Compound, Symmetry, System, Theory, Remark, Result, measured
MoAlB MAB phase, "Cmcm, no. 63", "point defect Va_Mo⁰, 30-atom supercell", DFT-PBEsol, -, "near-Fermi-level density of states (DOS, window half-width ≈ 0.4 eV) 0.311 states/eV per atom", -
ordered Hf₀.₇₅Zr₀.₂₅O₂, "Pmm2, no. 25", "point defect Va_Hf⁰ (site 2 of 2), 24-atom supercell", DFT-PBEsol, -, theoretical E_gap (HOMO-LUMO) 0.000 eV, -
CdP4, P21/c, "(010) surface, 10.2 Å film", revPBE+D3(BJ), "doubtful: the cells may differ in a second way, such as a distortion that only some of them made, so their differences needn't come from the stated change", IP 4.62 eV, -
HgSbS₃, "P1̄, no. 2", "free-standing 2D crystal, thickness 1 layer", PBE+D3(BJ), -, IP 6.20 eV, -
Cs₂SiF₆, "Fm3̄m, no. 225", -, DFT (r2SCAN), -, volume 19.4 Å³ per atom, volume 19.52 Å³/atom (diffraction)
ZrTi₃Si₃Ge, "Pm, no. 6", biaxially strained by +2.4% in the ordered crystal's own (001) plane, DFT (r2SCAN), -, "near-Fermi-level density of states (DOS, window half-width ≈ 0.4 eV) 0.430 states/eV per atom", -
WSnS2Se2, P3m1, "V substituting for W, 1 in 4", PBE+D3(BJ), -, "near-Fermi-level density of states (DOS, window half-width ≈ 0.4 eV) 0.279 states/eV per atom", -
NbRu₂Ti, "Fm3̄m, no. 225", "(1 1 0) slab, 8.7 Å thick layer", DFT (r2SCAN), doubtful, "near-Fermi-level density of states (DOS, window half-width ≈ 0.2 eV) 0.665 states/eV per atom", -